Simulation summary

crystal & symmetry & system & functional & remark & result & experimental value \\
\hline
SrMgSeTe & R3m & (11-20) surface, 8.7 Å film & DFT (PBE) & - & surface energy γ 0.41 J/m2 & - \\
GaAlS₃ & C2/m, #12 & - & HSE06@PBE & - & calculated Eg^dir 2.330 eV & - \\
TiIrO₄ & Cmmm, #65 & neutral O vacancy defect (next to 1 Ir and 2 Ti), 24-atom supercell, elemental reference states & MACE-MPA-0 (machine-learned potential) & - & defect formation enthalpy ΔHf 3.21 eV & - \\
Hf₃CN₂ (110) surface & I4/mmm, #139 & 4.6-Å-thick slab & r2SCAN meta-GGA & - & electron work function 2.64 eV & - \\
WHf₂VO₈ & C222, #21 & - & TPSS & - & net spin moment 0.25 μB per atom & - \\
Cd₅HgS₃Te₃ & Pm, #6 & - & Stillinger-Weber (force field) & - & bulk modulus B0 50 GPa & - \\
PbGeCTe & P3m1, #156 & - & PET-OMat-S (machine-learned potential) & doubtful: it includes the strain energy of another functional's geometry & heat of formation 0.35 eV atom⁻¹ & - \\
α-NaAlO₂ & - & neutral Al vacancy defect, 28-atom supercell, +1.2% in-plane biaxial strain, (0001)-oriented in the ordered crystal's frame, pure-element reservoirs & PBE+D3(BJ) & doubtful: it includes the strain energy of another functional's geometry & defect formation enthalpy ΔHf 11.53 eV & - \\
In₂TaVO₈ & Amm2, #38 & - & PET-MAD-S 1.6 (machine-learned potential) & - & polycrystalline transverse sound velocity 2.671 km/s; elastic Debye temperature θD 366.4 K & - \\
InAlO₃ & R32, #155 & Pb at the In position, 1 in every 8 substituted & DFT (PBEsol) & - & unit cell dimension a 5.227 Å; unit-cell parameter c 13.63 Å; average distance from the dopant site to its 6 nearest neighbors 2.326 Å; relative change in volume per atom 1.500 % & - \\
Ti₆TaNbSi₈ & Cmmm, #65 & - & DFT (PBEsol) & - & cell volume per atom 14.5 Å³/atom & - \\
WMoSe2Te2 & P3m1 & V substituting for W, 1 in 4 & r2SCAN meta-GGA & doubtful: it includes the strain energy of another functional's geometry & substitution energy -0.62 eV & - \\
L12 LuGa₃ & - & Ta at the Lu position, doped with 25% tantalum & rSCAN & doubtful: the k-mesh, or the interpolation on it, may be too coarse & density of electronic states g(E) within roughly 0.4 eV on either side of the Fermi level 0.313 states/eV per atom & - \\
TiO₂-II & Pbcn, #60 & Pd at the Ti position, 1 in every 8 substituted & GFN1-xTB (tight binding) & - & calculated largest Eg near the Fermi energy 1.465 eV; calculated HOMO-LUMO gap 1.465 eV & TiO2 (Pbcn): band gap 3.18 eV (powder, nanostructure, valence-loss EELS and UV-VIS diffuse reflectance) \\
Ta₂F & Fmmm, #69 & neutral F vacancy defect, supercell of 36 atoms, under tantalum-rich conditions & PET-OMat-S (machine-learned potential) & - & defect formation enthalpy ΔHf 2.35 eV & - \\
AlCu (101̄0) surface & R3̄m, #166 & 5.6-Å-thick slab & DFT (PBEsol) & - & average nearest-neighbour interatomic distance 2.483 Å; distance between the top and bottom atomic planes of the slab 4.764 Å; shortest interatomic contact 2.439 Å & - \\
InGaSb₂ (112̄0) surface & P3m1, #156 & 8.9-Å-thick slab & LAK & - & ionization energy 4.88 eV & - \\
Co₂SbAsSe₂ (001) surface & P2₁, #4 & 17.4-Å-thick slab & DFT-LDA & doubtful: it includes the strain energy of another functional's geometry & surface energy γ 1.37 J/m2 & - \\
Zn4SeTe3 & Amm2 & - & PBE+D3(BJ) & doubtful: it includes the strain energy of another functional's geometry & heat of formation -0.44 eV atom⁻¹ & - \\
Cd2Zn3Se2Te3 & R3m & (11-20) surface, 4.4 Å film & DFT (PBE) & - & E_vac − E_CBM 3.47 eV & - \\
RuTiO₄ & Cmmm, #65 & - & r2SCAN meta-GGA & - & net spin moment 0.33 μB per atom & - \\
TiSi₂ & - & thin film exposing the (001) face, t ≈ 7 Å, outermost Si atoms replaced with Ta & r2SCAN meta-GGA & - & electron work function 4.65 eV & - \\
Ca₂SbBr & P6̄m2, #187 & - & PBE+D3(BJ) & doubtful: it includes the strain energy of another functional's geometry & heat of formation -1.34 eV atom⁻¹ & - \\
CaFe₂PAs (100) surface & I4mm, #107 & 5.8-Å-thick slab & DFT-LDA & doubtful & density of electronic states g(E) within roughly 0.2 eV on either side of the Fermi level 0.983 states/eV per atom & - \\
TaNbP₂ & Pc, #7 & - & MACE-MPA-0 (machine-learned potential) & - & cell volume per atom 15.5 Å³/atom & - \\
SrCaTi2O6 & I-42m & - & DFT (PBE) & - & heat of formation -3.15 eV atom⁻¹ & - \\
SnSiGe₂ (112̄0) surface & P3m1, #156 & H-capped slab of thickness 6.2 Å & DFT (PBEsol) & - & distance between the slab's top and bottom atomic planes, not counting H 4.193 Å; shortest distance between non-H atoms 2.400 Å & - \\
WC-type NbN & P-6m2 & neutral N interstitial, 36-atom cell, N-rich & PET-MAD-S 1.6 (machine-learned potential) & - & defect formation enthalpy ΔHf 4.02 eV & - \\
SnSi₂ (112̄0) surface & P3̄m1, #164 & H-capped slab of thickness 6.2 Å & DFT (PBE) & - & distance between the slab's top and bottom atomic planes, not counting H 4.287 Å; shortest distance between non-H atoms 2.358 Å & - \\
ScGaN₂ (112̄0) surface & P3m1, #156 & 6.7-Å-thick slab & PET-MAD-S 1.6 (machine-learned potential) & - & surface energy γ 1.50 J/m2 & - \\
Zn2PI & R3m & Si substituting for P, 1 in 7 & DFT (PBEsol) & - & unit cell dimension a 4.030 Å; unit-cell parameter c 21.57 Å; average distance from the dopant site to its 4 nearest neighbors 2.352 Å; relative change in volume per atom 0.815 % & - \\
InAlAsSb & P3m1 & - & DFT-LDA & - & heat of formation -0.15 eV atom⁻¹ & - \\